Calculated properties

Q: What does DFT-r2SCAN give for Zn3Se2Te [P63mc]?
A: The V/N is 24.7 Å^3/atom.

Q: What does rVV10 give for V substituting for Hf (site 2 of 3) in Hf3ZrS5Se3 [P3m1] (1 in 9) (remark: doubtful: the moment doesn't fit the electron count, so bands are partly filled on this k-mesh)?
A: The net μ_spin per cell is 1.221 μB and the maximum spin magnetic moment on a single atom is 1.239 μB.

Task: estimate the DFT-PBEsol result for SrCaTi2F12 [R-3m] (remark: doubtful: the cell is unstable against strain in DFT).
Answer: elastic stiffness constant C11 74.64 GPa, elastic stiffness constant C12 76.59 GPa, elastic stiffness constant C13 45.59 GPa, elastic stiffness constant C33 105.2 GPa and elastic stiffness constant C44 6.80 GPa

Task: estimate the PET-OMat-S (machine-learned potential) result for SrCuGaN [P4/nmm].
Answer: modulus of rigidity (Hill average) 28.82 GPa, Hill Young's modulus EH 76.69 GPa, elastic stiffness constant C11 104.6 GPa, elastic stiffness constant C12 52.81 GPa, elastic stiffness constant C13 56.72 GPa and elastic stiffness constant C33 147.9 GPa

Q: What does MACE-MPA-0 (machine-learned potential) give for the (0001) surface of Ir3Cu2 [R-3m] (10.7 Å film)?
A: The surface energy γ is 2.06 J m-2.

Task: estimate the MS1 result for CsNaCd2Sb2 [C2/m].
Answer: N(E) within ~0.4 eV of EF 0.105 states/eV per atom

Task: estimate the DFT-PBEsol result for a neutral Cu vacancy (next to 6 Cu and 6 Pt) in Pt2Cu3 [P42/m] (40-atom cell).
Answer: N(E) within ~0.4 eV of EF 0.686 states/eV per atom

Q: What does optB86b-vdW give for the (001) RbSb surface [P212121] (19.1 Å film)?
A: The VBM depth below vacuum is 2.38 eV.

Q: What does HISS give for the (100) K2HgSnSe4 surface [I-42m] (12.0 Å film)?
A: The calculated Eg (direct) is 2.966 eV.

Task: estimate the DFT-r2SCAN result for MnFeAu8Zn6 [I4/mmm].
Answer: enthalpy of formation -0.19 eV atom⁻¹

Task: estimate the DFT-PBEsol result for a Pb dopant on a Ga site in Zr4GaGe7 [C2] (1 in 4).
Answer: substitution energy 1.24 eV

Task: estimate the r2SCAN+D3(BJ)-ATM result for Hg substituting for Zn in Au2ZnAt4 [P-42m] (1 in 4).
Answer: substitution energy 0.68 eV

Q: What does DFT-r2SCAN give for a neutral vacancy on the Fr sublattice in FrRbMnF6 [F-43m] (36-atom cell)?
A: The average outward movement of the atoms coordinating the defect site is 0.044 angstrom and the maximum change in position of a host atom is 0.051 angstrom.

In experiments on SrZn2P2 (P-3m1), the band gap is 1.7 eV (powder, diffuse reflectance).
Q: What does DFT-HSE06 give for SrZn2P2 [P-3m1]?
A: The calculated width of the largest electronic gap close to EF is 1.478 eV and the calculated HOMO-LUMO gap is 1.478 eV.

Task: estimate the DFT-HSE06 result for a neutral In vacancy (next to 8 Hf and 4 In) in Hf5In3 [Cmmm] (32-atom cell, In-rich) (remark: doubtful: it includes the strain energy of another functional's geometry).
Answer: formation enthalpy 2.19 eV

Q: What does DFT-r2SCAN give for a neutral Cu-on-Al antisite (14-fold site) in IrCuAl2 [Cmme] (32-atom cell, from the pure elements)?
A: The formation enthalpy is 1.50 eV.

Q: What does PBEsol+DMFT give for LuFe4B [P6/mmm]?
A: The largest paramagnetic-state d-shell local moment at long times is 1.476 μB and the largest instantaneous d-electron local moment is 2.204 μB.

Task: estimate the MACE-MPA-0 (machine-learned potential) result for the (001) La5SiTe4 surface [I4/m] (12.7 Å film).
Answer: surface energy γ 0.41 J m-2

Task: estimate the HSE03 result for a (110)-oriented film of MnBiO4 (about 8 Å thick (on the ordered crystal's own axes), with Se for the outermost O).
Answer: net magnetic moment μ 0.56 μ_B/atom

Task: estimate the r2SCAN+SOC result for V substituting for Ti (11-fold site) in Ti2Si3 [Fmmm] (1 in 12).
Answer: N(E) within ~0.4 eV of EF 0.376 states/eV per atom

Q: What does DFT-PBEsol give for a neutral B interstitial in SrMg4Ga2 [Cmmm] (42-atom cell)?
A: The N(E) within ~0.4 eV of EF is 0.404 states/eV per atom.

Task: estimate the DFT-HSE06 result for a neutral Ca-on-Mg antisite in BaCaMgZn [F-43m] (32-atom cell).
Answer: N(E) within ~0.4 eV of EF 0.755 states/eV per atom

Q: What does r2SCAN-L give for cubic rubidium nickel fluoride [Pm-3m]?
A: The maximum spin magnetic moment on a single atom is 1.657 μB.

Q: What does DFT (LDA) give for Ni6AlTe2 [Cm]?
A: The N(E) within ~0.4 eV of EF is 0.781 states/eV per atom.